With r²SCAN, we obtain for hexagonal TiN (titanium nitride) (space group P63/mmc, No. 194) an average volume per atom of 10 Å^3/atom. Experimentally, TiN (Fm-3m) has a volume of 9.49 Å³/atom (diffraction).

Calculations on tetragonal ordered Mg0.5Cd0.5S (space group I-42d, No. 122) with HSEsol yield a theoretical smallest direct gap of 3.17 eV, a mass density of 3.56 g/cm³ and a signed distance to the hull of all other phases (positive above) of 31 meV/atom.